First-principles data

r2SCAN+rVV10 run on CdZnS2 [Ima2], -4.5% biaxial strain in the (100) plane, other dimensions held finished: hole mass (harmonic mean over directions) = 0.434 m_e
PBE run on chalcopyrite AgAlTe₂, biaxially strained by +1.6% in the (001) plane finished: hole mass (harmonic mean over directions) = 0.246 m_e, energy relative to the unstrained cell = 2.208 meV/atom, mean in-plane stress, positive in tension = 0.696 GPa
PBE run on WO3 [P-421m], -1% biaxial strain in the (001) plane (remark: doubtful) finished: hole mass (harmonic mean over directions) = 1.670 m_e
LDA run on YAlN₂ [P-4m2, tetragonal] finished: hole mass (harmonic mean over directions) = 1.162 m_e
rev-vdW-DF2 run on SiH [P-3m1], -3% biaxial strain in the (0001) plane, other dimensions held (remark: doubtful) finished: hole mass (harmonic mean over directions) = 0.295 m_e
PBEsol run on Ba₂SrSn₃O₉ [P-3m1, trigonal] (remark: doubtful) finished: hole mass (harmonic mean over directions) = 1.002 m_e
LDA run on CdZnSSe [P3m1] finished: hole mass (harmonic mean over directions) = 0.251 m_e
PBEsol run on Mg₂SeSO₈ [Amm2, orthorhombic] finished: hole mass (harmonic mean over directions) = 2.137 m_e
optB88-vdW run on β-SiC finished: hole mass (harmonic mean over directions) = 0.504 m_e, shear modulus (Hill average) = 195.6 GPa, Young's modulus (Hill average) = 448.1 GPa, elastic constant C11 = 393.5 GPa, elastic constant C12 = 119.1 GPa; vs experiment: hole mass 0.45 m_e (3C), shear modulus 186 GPa (β), Young's modulus 466 GPa (β, CVD material, approximate value), C11 395 GPa, C12 142 GPa (β, single crystal, 298 K)
LDA run on Li₆CdCl₈ [Fm-3m, cubic] (remark: doubtful) finished: hole mass (harmonic mean over directions) = 1.229 m_e
PBEsol run on K₄AlTaCl₁₂ [R-3m, rhombohedral] finished: hole mass (harmonic mean over directions) = 2.058 m_e
PBEsol run on LaYO₃ [P3m1, trigonal] (remark: doubtful) finished: hole mass (harmonic mean over directions) = 3.903 m_e
PBE run on Ba₂SnTiO₆ [Amm2, orthorhombic] (remark: doubtful) finished: hole mass (harmonic mean over directions) = 1.148 m_e
PBE run on ordered AlP₀.₈₇₅As₀.₁₂₅ [Pmm2, orthorhombic], uniaxial strain ε = +2% along [010] finished: hole mass (harmonic mean over directions) = 0.331 m_e, energy relative to the unstrained cell = 3.093 meV/atom, uniaxial stress, positive in tension = 2.350 GPa
LDA run on cassiterite (SnO₂), P = 8 GPa finished: hole mass (harmonic mean over directions) = 1.335 m_e
PBEsol run on AuScO₂ [P6₃/mmc, hexagonal], biaxially strained by +1.5% in the (0001) plane finished: hole mass (harmonic mean over directions) = 0.655 m_e, energy relative to the unstrained cell = 3.722 meV/atom, mean in-plane stress, positive in tension = 3.034 GPa